First-principles data

Compound, Space group, Case, Theory, Remark, Result, measured
ordered Ga0.4Al0.6P0.6As0.4(11-20) surface, R3m, 7.9-Å-thick slab, PBE+D3, doubtful: it includes the strain energy of another functional's geometry, surface energy per unit area 0.93 J m-2, -
α-Bi2Pd, C2/m, -, PBE, -, cell volume per atom 26.2 Å³/atom, volume = 24.95 Å³/atom (diffraction)
lacunar spinel GaMo4S8, F-43m, -, AM05, doubtful: it includes the strain energy of another functional's geometry, ΔEf -0.86 eV atom⁻¹, -
Sn2GeS2Se4, -, "As dopant on a Se site (As_Se) (site 1 of 4) in a sheet, As doping level: 25%", PBEsol, -, cell length a 3.754 Å; unit-cell parameter b 18.65 Å; thickness t measured between outermost atomic centres 4.079 Å; mean dopant-site bond length (CN = 3) 2.502 Å; ΔA_atom/A_atom -0.073 %, -
Hf4Se3S5, Cm, "sheet, 1 layer", HSE06@PBE, -, electron affinity 4.80 eV, -
Pb3SSeTe, P3m1, "(11-20) surface, 4.4 Å film", r2SCAN, -, electron affinity 3.22 eV, -
CsMnI3 (cesium manganese iodide), P63/mmc, -, r2SCANh, -, calculated largest energy gap near the Fermi level 3.848 eV; calculated E_LUMO − E_HOMO 3.848 eV; maximum atom-resolved spin moment 4.508 μ_B, "ordered moment = 3.7 μB (powder, for Mn, neutron diffraction)"
Ta2NbCr3N6 (tantalum niobium chromium nitride), P31m, -, HSE06, -, maximum atom-resolved spin moment 2.519 μ_B, -